DFT results

Formula & Space group & System & experiment & Method & Remark & Theoretical largest energy gap near the Fermi level [eV] & Theoretical occupied-unoccupied gap [eV] \\
\hline
GeBi4Te7 & P-3m1, No. 164 & - & band gap = 0.22 eV (0 K) & HSE06 & - & 0.905 & 0.905 \\
Zn3Ta2O8 & C2/c, No. 15 & - & band gap = 4.5 eV (powder, UV-Vis diffuse reflectance) & evGW@r2SCAN & - & 6.297 & 6.297 \\
BaMnPtO6 & P312, No. 149 & - & - & ωB97X & doubtful & 5.762 & 5.762 \\
ScIn2Al2N5 & Cm, No. 8 & point defect Sc_Al^{×} (site 2 of 2), 30-atom cell & - & RS-DDH & - & 3.073 & 3.073 \\